Computed values

SevenNet-0 (machine-learned potential) gives FePtMn2 [F-43m, cubic] a lowest optical phonon frequency at Γ (imaginary shown as negative) of 123.4 cm⁻¹.
r²SCAN gives LiAuF6 [R-3] (+0.8% biaxial strain in the (0001) plane) a lowest optical phonon frequency at Γ (imaginary shown as negative) of 123.2 cm⁻¹.
GGA-PBEsol predicts that Ca2NI [R-3m, rhombohedral] has a lowest optical phonon frequency at Γ (imaginary shown as negative) of 82.07 cm⁻¹.
PET-OMat-S (machine-learned potential) gives Li6NCl3 [I4/m] a lowest optical phonon frequency at Γ (imaginary shown as negative) of -136.7 cm⁻¹.
GGA-PBEsol predicts that Ga2AlBAs4 [P3m1, trigonal] (-4.5% uniaxial strain along [1-100]) has a lowest optical phonon frequency at Γ (imaginary shown as negative) of 46.58 cm⁻¹.
r²SCAN predicts that silver monoxide [P42/mmc, tetragonal] (+1.5% biaxial strain in the (001) plane, other dimensions held) has a lowest optical phonon frequency at Γ (imaginary shown as negative) of 118.3 cm⁻¹.
GGA-PBE gives a 2D sheet of ScSbSe2Te a lowest optical phonon frequency at Γ (imaginary shown as negative) of 49.71 cm⁻¹.
PET-MAD-S 1.6 (machine-learned potential) gives half-Heusler MgCuSb [F-43m, cubic] (-0.75% biaxial strain in the (001) plane) a lowest optical phonon frequency at Γ (imaginary shown as negative) of 165.3 cm⁻¹.
PET-OMAD-S (machine-learned potential) gives Na4AsBr [I4/mmm, tetragonal] a lowest optical phonon frequency at Γ (imaginary shown as negative) of 43.21 cm⁻¹.
GGA-PBEsol gives ordered Mg0.75Hg0.25F2 [Pmmm, orthorhombic] (remark: doubtful) a lowest optical phonon frequency at Γ (imaginary shown as negative) of -47.14 cm⁻¹.
PET-OMAD-S+D3(BJ) (machine-learned potential) gives PbSiP2 [R3m, rhombohedral] (at 1 GPa) a lowest optical phonon frequency at Γ (imaginary shown as negative) of 43.69 cm⁻¹.
PET-MAD-S 1.6 (machine-learned potential) predicts that Pb2GaSbO6 [P4/mmm] has a lowest optical phonon frequency at Γ (imaginary shown as negative) of -54.93 cm⁻¹.
PET-OMat-S (machine-learned potential) gives ordered In0.5Al0.25Ga0.25Sb0.75As0.25 [Cm, monoclinic] a lowest optical phonon frequency at Γ (imaginary shown as negative) of 36.63 cm⁻¹.
rev-vdW-DF2 predicts that Ti2SSe3 [P3m1] has a lowest optical phonon frequency at Γ (imaginary shown as negative) of 33.23 cm⁻¹.
PET-OMat-S (machine-learned potential) predicts that SnZn2SeTe2 [P-3m1, trigonal] has a lowest optical phonon frequency at Γ (imaginary shown as negative) of -66.39 cm⁻¹.
GGA-PBEsol predicts that potassium tantalum oxide [Pm-3m, cubic] (+0.8% biaxial strain in the (001) plane) has a lowest optical phonon frequency at Γ (imaginary shown as negative) of -80.87 cm⁻¹, a mean clamped-ion dielectric constant of 5.583, a direction-averaged n(0) of 2.363 and an optical anisotropy Δn (ne − no) of -0.006. Experimentally, unstrained KTaO3 (Pm-3m) has an electronic permittivity of 4.3 (single crystal, infrared reflectivity). Experimentally, unstrained KTaO3 (cubic, Pm-3m) has a refractive index of 2.24 (single crystal, at 623 nm).
GGA-PBE predicts that CsAu3O2 [P-3m1, trigonal] (on the lattice of CsAg3O2) has a lowest optical phonon frequency at Γ (imaginary shown as negative) of 16.07 cm⁻¹.
PET-OMat-S+D3(BJ) (machine-learned potential) gives Na2CoGaO4 [C2/m, monoclinic] (+1.6% uniaxial strain along [010]) a lowest optical phonon frequency at Γ (imaginary shown as negative) of 178.8 cm⁻¹.
PET-OMat-S+D3(BJ) (machine-learned potential) predicts that ordered Hg0.5Zn0.5S [P3m1, trigonal] (-1.2% biaxial strain in the (0001) plane) has a lowest optical phonon frequency at Γ (imaginary shown as negative) of 37.76 cm⁻¹.
MACE-MPA-0 (machine-learned potential) gives molybdenum mononitride [P63mc, hexagonal] a lowest optical phonon frequency at Γ (imaginary shown as negative) of 86.05 cm⁻¹.
MACE-MPA-0+D3(BJ) (machine-learned potential) gives CaAl2HfO6 [R32, rhombohedral] a lowest optical phonon frequency at Γ (imaginary shown as negative) of -211.3 cm⁻¹.
PBE+D4 predicts that sulphur [P3121, trigonal] (+2.4% biaxial strain in the (11-20) plane) has a lowest optical phonon frequency at Γ (imaginary shown as negative) of 140.7 cm⁻¹.
GGA-PBE predicts that a 2D sheet of ZrSSe has a lowest optical phonon frequency at Γ (imaginary shown as negative) of 55.36 cm⁻¹.
GGA-PBEsol predicts that ZrSnO4 [Cmmm, orthorhombic] (-3% biaxial strain in the (010) plane) has a lowest optical phonon frequency at Γ (imaginary shown as negative) of 37.90 cm⁻¹.
GGA-PBE predicts that IrCo2Ni [P4/mmm, tetragonal] has a lowest optical phonon frequency at Γ (imaginary shown as negative) of 117.2 cm⁻¹.
GGA-PBE gives half-Heusler yttrium palladium bismuthide a lowest optical phonon frequency at Γ (imaginary shown as negative) of 122.3 cm⁻¹.
PW91 gives rock-salt BaS [Fm-3m] (-1% uniaxial strain along [110]) a lowest optical phonon frequency at Γ (imaginary shown as negative) of 137.2 cm⁻¹.
PET-OMAD-S (machine-learned potential) predicts that ordered Cd0.5Zn0.5S [P3m1, trigonal] (-3% biaxial strain in the (11-20) plane) has a lowest optical phonon frequency at Γ (imaginary shown as negative) of 46.57 cm⁻¹.
GGA-PBEsol gives ordered Hg0.5Zn0.5Se0.5Te0.5 [R3m, rhombohedral] (on the lattice of CdZnSeTe) a lowest optical phonon frequency at Γ (imaginary shown as negative) of 16.16 cm⁻¹.
r²SCAN gives ThAl2 [P6/mmm, hexagonal] (+2.4% uniaxial strain along [0001], other dimensions held) a lowest optical phonon frequency at Γ (imaginary shown as negative) of 134.2 cm⁻¹.
PET-OMAD-S (machine-learned potential) gives Ga3AlSbAs3 [Cm] a lowest optical phonon frequency at Γ (imaginary shown as negative) of 53.86 cm⁻¹.
rev-vdW-DF2 gives WO3 [P4/nmm] a lowest optical phonon frequency at Γ (imaginary shown as negative) of -137.7 cm⁻¹.